Computed values

crystal  space group  theory  result  experimental value
Sn<sub>4</sub>Ni<sub>3</sub>  C2/m  HSEsol  energy of formation -0.32 eV/atom  formation enthalpy -177.3 kJ/mol
cubic FeS<sub>2</sub>  -  DFT (PBE)  volume 13.2 Å³/atom  volume 13.25 Å³/atom (295 K, diffraction)
Na2Zn3(SeO3)4  C2/c  r2SCAN+D3  computed least direct gap 4.18 eV  -
layered perovskite Sr2RuO4  I4/mmm  RPBE  isotropic shear modulus 61.2 GPa; isotropic Young's modulus 157 GPa; isotropic Poisson's ratio 0.279; elastic constant C11 221 GPa; elastic constant C12 72.7 GPa; elastic constant C13 71.3 GPa  shear modulus 66.79 GPa (single crystal, 295 K), C11 232 GPa (single crystal, 300 K, resonant ultrasound spectroscopy), C12 128 GPa (single crystal, 4 K, pulse-echo ultrasound), C13 85 GPa (tetragonal layered perovskite, single crystal, 4 K, resonant ultrasound spectroscopy)
ilmenite TiNiO<sub>3</sub>  R-3  r2SCAN0  computed band gap 5.71 eV  -
zinc-blende ZnSe  -  r2SCAN meta-GGA  lattice constant a 5.668 Å  a = 5.669 Å (300 K)
pyrope (Al<sub>2</sub>Mg<sub>3</sub>Si<sub>3</sub>O<sub>12</sub>)  -  optB88-vdW  lattice constant a 11.522 Å  a = 11.459 Å (pyrope, synthetic end member)
portlandite (CaO<sub>2</sub>H<sub>2</sub>)  -  BEEF-vdW  energy of formation -1.90 eV/atom  formation enthalpy -235.8 kcal/mol (portlandite, 298 K)
B33 NiZr  -  optB86b-vdW  energy of formation -0.49 eV/atom  formation enthalpy -97.1 kJ/mol (powder, calorimetry)
Eu<sub>2</sub>O<sub>6</sub>S  C2/c  AM05  volume 12.4 Å³/atom  volume 12.36 Å³/atom (diffraction)
sylvanite (AuAgTe<sub>4</sub>)  -  MS2  lattice constant a 8.856 Å; lattice constant b 4.417 Å; lattice constant c 10.107 Å; cell angle β 124.20 degrees  b = 4.478 Å (X-ray structure refinement, on the paper's own axes)
ZnEu<sub>2</sub>Ge<sub>2</sub>OS<sub>6</sub>  P-42<sub>1</sub>m  DFT-LDA  spin moment of Eu 6.64 μB  -